First-principles data

AlNbMoO7 in P1 by r2SCAN+rVV10 → E_f -2.7 eV per atom
HfNi₄As₄ in #6 by r2SCAN+rVV10 → V/N 15 Å^3/atom
Bi₂Mg₈Te₅ in #5 by r2SCAN+rVV10 → rigidity modulus 14 GPa, Young's modulus E 38 GPa
silicon dioxide in #148 by r2SCAN+rVV10 → bulk modulus B 11 GPa; vs experiment: SiO2 (rutile-type (stishovite), P42/mnm): bulk modulus 309.9 GPa (300 K, X-ray diffraction in diamond anvil cell)
IrO3F in P21/c by r2SCAN+rVV10 → E_f -0.9 eV per atom
LaSc₂N₃ in #12 by r²SCAN → density 4.98 g/cm3, energy relative to competing phases 85 meV atom⁻¹, cohesive energy per atom 6.27 eV per atom
Y₂TaS₅ in #166 by r2SCAN+rVV10 → density 4.60 g/cm3, energy relative to competing phases 227 meV atom⁻¹, cohesive energy per atom 5.79 eV per atom, N(EF) 0.16 per eV per atom
In₃N in #156 by r²SCAN → V/N 21 Å^3/atom
Y₂HfSi in #129 by r²SCAN → theoretical energy band gap 0.0 eV
AgMo(PO₄)F₂ in #2 by r2SCAN+rVV10 → density 4.43 g/cm3, energy relative to competing phases 97 meV atom⁻¹, cohesive energy per atom 4.94 eV per atom
phenacite-type germanium(IV) nitride by a learned potential, at 300 K with vibrations, on a structure that the potential relaxed and DFT didn't → MLIP atomic volume at 300 K with phonon contributions 12.29 Å^3/atom
Co₃Pt in #123 by r²SCAN → rigidity modulus 100 GPa, Young's modulus E 260 GPa
MgOs2Zn5 in Amm2 by r²SCAN → E_f 0.1 eV per atom
Zn₇FeScO₁₀ in #6 by r2SCAN+U → E_f -2.0 eV per atom
ilmenite-type cobalt(II) titanate by r2SCAN+U → rigidity modulus 77 GPa, Young's modulus E 204 GPa
Sr₄Ni₂O₇ in #12 by r²SCAN → V/N 14 Å^3/atom
Au3Ga4Al2 in P-3m1 by r²SCAN → V/N 18 Å^3/atom
Mn₂NbAl in #225, double counting: fixed, bands: pbesol, kelvin: 600 by PBEsol+DMFT at 600 K with a fixed double counting → magnetic-ion contribution to the states at the poorer edge of the DMFT gap (0 if there is no gap or a wide band sets it) 0.00 %
Au₂HgAs₂ in #12 by r2SCAN+rVV10 → magnetic moment per atom 0.0 Bohr magnetons per atom
Cd6GaCr16GeAsS31 in Cm, (010) surface by r²SCAN (remark: may be polar) → E_surf 0.9 J m⁻²
Pt₂TeSe₄ in #6 by r2SCAN+rVV10 → density 8.82 g/cm3, energy relative to competing phases 20 meV atom⁻¹, cohesive energy per atom 4.01 eV per atom, N(EF) 0.17 per eV per atom
Be3Al2C3 in R-3m by diffusion Monte Carlo on cohesion (with LDA's fixed nodes) → cohesive energy E_coh from diffusion quantum Monte Carlo 5.20 eV per atom
In₂B₃ in #12 by r²SCAN → V/N 16 Å^3/atom
skutterudite cobalt triarsenide in #204, (1 0 0)-oriented surface, spin polarisation off by r²SCAN (remark: may be polar) → E_surf 1.2 J m⁻²